Calculated properties

NaCuO₂ (Pmmn, no. 59); r2SCAN+U; bulk modulus B0 80 GPa
WOI4 (I4/m); r²SCAN; E_form -0.65 eV per atom
HfV₃O₉ (Cc, no. 9); r2SCAN+U; volume per atom 16.8 Å³/atom
hexagonal Y₂O₂S (P-3m1, no. 164); HSE; computed energy gap 4.14 eV; vs expt.: band gap = 4.8 eV
ZnGa₂GeN₄ (Pmc2₁, no. 26); r²SCAN; bulk modulus B0 192 GPa
Cr₃TcB₈ (Pm, no. 6), (1 0 -1) facet, NM calculation; GGA-PBEsol; E_surf 2.55 J/m2
CuAlSi₂As₄ (I-4, no. 82); r²SCAN; density 4.40 g/cc; energy above the lowest-energy combination of other phases -5 meV atom⁻¹; E_coh per atom 3.78 eV per atom
HgCd2ZnSe4 (I-42m); HSE; computed Eg (direct) 1.23 eV
β-CuNb₂O₆; r2SCAN+U (remark: without scattering by spins); BTE-calculated LTC along the a axis at room temperature using r2SCAN+U 3.35 W/m-K; b-axis lattice thermal conductivity κl at room temperature from Boltzmann transport theory at the r²SCAN+U level 5.11 W/m-K; c-axis lattice thermal conductivity at room temperature from the Boltzmann transport equation with r2SCAN+U 4.96 W/m-K; largest principal value of the r2SCAN+U BTE lattice thermal conductivity tensor at room temperature 5.11 W/m-K; average lattice thermal conductivity of the isotopically pure crystal at room temperature (BTE, r2SCAN+U) 4.51 W/m-K
CsIn₅(TeO₃)₄Br₈ (P1, no. 1); r2SCAN+rVV10; volume per atom 22.3 Å³/atom
Sc₄Zr₂SiS₅ (C2/m, no. 12); r²SCAN; bulk modulus B0 106 GPa
Ti₃V₂O₉ (C2/c, no. 15); r2SCAN+U; percentage of the positive CTE contribution offset by negative-Grüneisen modes at room temperature (r2SCAN+U) 1 %; average linear thermal expansivity at room temperature from a full QHA calculation with r2SCAN+U 6.9 ppm/°C
LiY₃O₃N (Pm-3m, no. 221); r²SCAN; density 5.28 g/cc; E_coh per atom 6.25 eV per atom; density of states at the Fermi level 0.147 per eV per atom
MgPdSn (F-43m, no. 216), (1 1 1) facet; r²SCAN; E_surf 0.93 J/m2
MgMo₂N₃ (P6₃/mmc, no. 194); r²SCAN; elastic shear modulus 192 GPa; Young's modulus E 472 GPa
rock-salt KF, (1 0 0) facet; r²SCAN; E_surf 0.23 J/m2
Mg₂IrSn (P4₂/mnm, no. 136); r2SCAN+rVV10; net spin moment 0.00 μ_B/atom
Tl2PbS2 (R-3m); r2SCAN+rVV10; density 7.96 g/cc; energy above the lowest-energy combination of other phases 3 meV atom⁻¹; E_coh per atom 3.31 eV per atom
Sr₂BiI (Fd-3m, no. 227), temperature: 900, bands: hse06, carriers: electrons, doping: 19; perturbation theory (r2SCAN); AMSET input high-frequency relative permittivity 6.3
Tl₂BaSnTe₄ (P-42₁c, no. 114); HSE; computed energy gap 0.78 eV
Cu3BS4 (I-42m), spin-orbit: if heavy; phonons alone in r2SCAN, at 300 K; r2SCAN electron-phonon resistivity at room temperature, SOC-corrected where applicable 31.70 micro-ohm cm; electronic mean free path ℓ at room temperature from r²SCAN, with any spin–orbit coupling correction included 7.6 nm
Ag2BiNi2(AsO4)3 (I41/acd), (110) surface; r2SCAN+U; work function φ 6.28 eV
GaSiPN₄ (R3, no. 146), (11-20) facet; r²SCAN (remark: may be polar); E_surf 2.27 J/m2
RuB2 (Pmmn); r²SCAN; E_form -0.31 eV per atom
Na₂MgSnS₄ (P2/m, no. 10); HSE; computed Eg (direct) 1.87 eV; computed band gap in the presence of spin-orbit coupling 1.63 eV
Li₂Mg₂InGa₃Al₂Te₈ (P2₁, no. 4); r2SCAN+rVV10; net spin moment 0.00 μ_B/atom
Ca₄Ta₂O₉ (P-3c1, no. 165); r²SCAN; static dielectric constant 12.5; vs expt.: Ca4Ta2O9 (phase not stated): static permittivity = 22 (ceramic, at microwave frequency)
trigonal BaSi₂; r2SCAN+rVV10; volume per atom 25.2 Å³/atom; vs expt.: volume = 25.20 Å³/atom (diffraction)
trigonal Mg₃Bi₂; r²SCAN; net spin moment 0.00 μ_B/atom
AlZrO₂N (P6₃/mmc, no. 194); HSE; computed energy gap 3.57 eV
CdGeN₂ (I-42d, no. 122); HSE; computed energy gap 2.05 eV
LaSc₂Te₄ (Cmcm, no. 63); r2SCAN+rVV10; volume per atom 29.9 Å³/atom